Calculated properties

Compound & Space group & Case & experimental value & Theory & Remark & Result \\
\hline
BGa2In2Sb5 & R3m & - & - & PET-OMAD-S (machine-learned potential) & - & shear modulus (Hill average) 21.87 GPa; Young's modulus (Hill average) 57.10 GPa; elastic constant C11 75.59 GPa; elastic constant C12 31.67 GPa; elastic constant C13 31.68 GPa; elastic constant C33 104.1 GPa \\
AuOSY & Cmme & - & - & DFT-HSE06 & - & density 7.858 g/cm³; mean distance to the nearest neighbour 2.317 Å; lattice constant a 5.575 Å; lattice constant b 5.604 Å; lattice constant c 9.034 Å; mean distance from the S site to its 2 nearest neighbours 2.386 Å \\
Co8Pt & I4/mmm & +1% strain applied along the [110] axis & - & DFT-r2SCAN & - & calculated band gap 0.00 eV \\
Cs2MnF6 & P-3m1 & +1% biaxial strain in the (0001) plane & - & DFT-PBEsol & - & net moment 0.33 μB/atom \\
BaO6RhS & P312 & shear strain of +2.25% between the [0001] and [11-20] directions & - & PET-OMat-S (machine-learned potential) & - & energy relative to the unstrained cell 0.602 meV/atom; shear stress 0.649 GPa \\
Hg2Mg2SSe3 & Pm & - & - & DFT-HSE06 & - & volume 26.9 Å³/atom \\
CdGa4P4S & R3m & +1.5% (10-10) biaxial strain & - & DFT-HSE06 & - & lattice constant c 49.21 Å; density 4.197 g/cm³; mean distance to the nearest neighbour 2.381 Å; shortest distance from Ga to its first shell of neighbours 2.321 Å; longest distance from Ga to its first shell of neighbours 2.405 Å; strain normal to the (10-10) plane -0.792 % \\
CaO4Y2 & Fd-3m & - & - & DFT-r2SCAN & - & bulk modulus 121 GPa \\
C8CoRu3Sc4 & I-42m & pressure: 6 GPa & - & PET-OMAD-S (machine-learned potential) & - & volume 10.7 Å³/atom \\
CdHg2O4Zn & Cmmm & - & - & DFT-PBEsol & - & energy of formation -0.67 eV/atom \\
CdSe3TeZn3 & R3m & - & - & PET-MAD-S 1.6+D3(BJ) (machine-learned potential) & - & volume 25.1 Å³/atom \\
CdPb4S5 & Immm & - & - & DFT-PBEsol & - & volume 24.5 Å³/atom \\
WMo6 & C2/m & +0.8% biaxial strain in the (001) plane & - & PET-OMat-S (machine-learned potential) & - & volume 16.0 Å³/atom \\
HfP2Rh2 & P-3m1 & at the lattice parameters of HfCo2P2 & - & r²SCAN+rVV10 & - & density of states within about 0.2 eV of the Fermi level 0.400 states/eV per atom \\
AlFeGaTa6 & P-6 & -0.5% strain applied along the [0001] axis & - & PBEsol+DMFT & - & calculated band gap 0.00 eV \\
SnVS3Se & Pm & - & - & DFT-HSE06 & - & largest spin moment on one atom 1.253 μB \\
CrHf3N6Zr2 & P2/m & - & - & DFT-PBEsol & - & lattice constant a 5.444 Å; lattice constant b 3.158 Å; lattice constant c 7.705 Å; density 10.71 g/cm³; mean distance to the nearest neighbour 2.188 Å; β of the conventional cell 90.26 ° \\
C2H6Zn & P21/c & at 2 GPa & - & r²SCAN+D3(BJ) & doubtful & hole mass (harmonic mean over directions) 1.949 m_e \\
AgAl5Cu2Ni2 & C2/m & - & - & SevenNet-0 (machine-learned potential) & - & volume 14.4 Å³/atom \\
GeRu & C2/m & - & - & PET-OMAD-S (machine-learned potential) & - & volume 14.9 Å³/atom \\
Ba2Sc2Sn2O & I4/mmm & on the lattice of Ba2Y2Sn2O & - & OFR2 & - & calculated band gap 0.00 eV \\
Nb3S4Se4Ti & P3m1 & pressure: 3 GPa & - & r²SCAN+D3(BJ) & - & spin polarisation near the Fermi level -32.52 % \\
ClF6Rb & R-3m & - & - & DFT-HSE06 & - & density 2.890 g/cm³; mean distance to the nearest neighbour 1.945 Å; lattice constant a 5.562 Å; lattice constant c 15.11 Å; mean distance from the Rb site to its 12 nearest neighbours 3.161 Å \\
HoSe & I4/mmm & - & - & DFT (LDA) & - & density of states within about 0.4 eV of the Fermi level 4.817 states/eV per atom; largest spin moment on one atom 3.403 μB \\
CaO6SrZr2 & P4/mmm & - & - & MACE-MPA-0 (machine-learned potential) & without LO-TO splitting & top optical phonon 798 cm-1 \\
C2MnN2S2 & C2/m & ↑↑↓ & C2MnN2S2 (C2/m): band gap = 4.2 eV (powder, diffuse reflectance) & B3PW91 & - & calculated band gap 3.71 eV \\
Ir3RuO8 & Immm & +2% uniaxial strain along [100] & - & DFT-PBEsol & - & volume 10.5 Å³/atom \\
AlFN & C2/m & - & - & sX-LDA & - & volume 19.3 Å³/atom \\
LuCuO3 & Pbcm & +2.25% shear strain between [010] and [001] & - & r²SCAN+D4 & - & calculated band gap 0.96 eV \\
B2Ni2Y & Fddd & +1% strain applied along the [001] axis & - & PET-MAD-S 1.6 (machine-learned potential) & doubtful: it relaxed to a cell whose proportions differ from the given one's by over 8% & volume 12.3 Å³/atom \\
CdRu4Y6Zn & P4/mmm & pressure: 1 GPa & - & DFT-r2SCAN & - & lattice constant a 3.423 Å; lattice constant c 42.91 Å; density 7.369 g/cm³; mean distance to the nearest neighbour 2.957 Å; shortest distance from Ru to its first shell of neighbours 2.892 Å; longest distance from Ru to its first shell of neighbours 2.981 Å \\
InPS2Se2 & P1 & - & - & DFT-HSE06 & - & lowest optical phonon at the zone centre (negative if imaginary) 59.48 cm⁻¹ \\